Simulation summary

According to PBEsol, orthorhombic La$_{3}$Ni$_{4}$Si$_{4}$ in Immm ((001) biaxial strain, ε = +0.5%) has a lattice constant a of 4.092 Å, a lattice constant b of 4.165 Å, a lattice constant c of 23.26 Å, a density of 6.397 g/cm³, a mean distance to the nearest neighbour of 2.544 Å and a shortest distance from Ni to its first shell of neighbours of 2.332 Å. Measurements on La3Ni4Si4 (Immm) find a = 4.13, b = 4.176, c = 23.578 Å (X-ray diffraction, on the paper's own axes).

According to PBE, hexagonal K$_{6}$ZnTe$_{4}$ in P6$_{3}$mc (ε$_{biax}$ = +2% in the (0001) plane, all other strains zero) has a mean distance to the nearest neighbour of 3.208 Å, a shortest distance from Zn to its first shell of neighbours of 2.762 Å and a longest distance from Zn to its first shell of neighbours of 2.783 Å.

At the PBEsol level, tetragonal HfSn$_{3}$O$_{6}$ in P4/mmm shows a volume of 13.6 Å³ per atom.

At the PBE level, W4S7Se in Pm shows a hole mass (harmonic mean over directions) of 0.676 m_e.